Simulation summary

monoclinic RuIrSi2 (P21, #4) was studied in LAK, where its density of states within about 0.2 eV of the Fermi level equals 0.642 states/eV per atom. rhombohedral In2Au3Sb5 (R3m, #160) was studied in PET-OMat-S (machine-learned potential) (remark: without LO-TO splitting), where its highest zone-center phonon frequency equals 152 cm-1. Experiment gives InP (F-43m) a formation enthalpy of -70.2 kJ/mol, or -0.364 eV per atom (give or take 0.023, from red phosphorus, at 298 K, by solution calorimetry in liquid tin). Within GGA-PBEsol, InP (P-6m2) is found to have a formation energy of 0.1 eV/atom. Within PET-OMAD-S+D3(BJ) (machine-learned potential), trigonal In3GaSe3S (P3m1, #156) (+1.6% (0001) biaxial strain) is found to have an energy relative to the unstrained cell of 3.570 meV/atom and a mean in-plane stress, positive in tension of 1.365 GPa.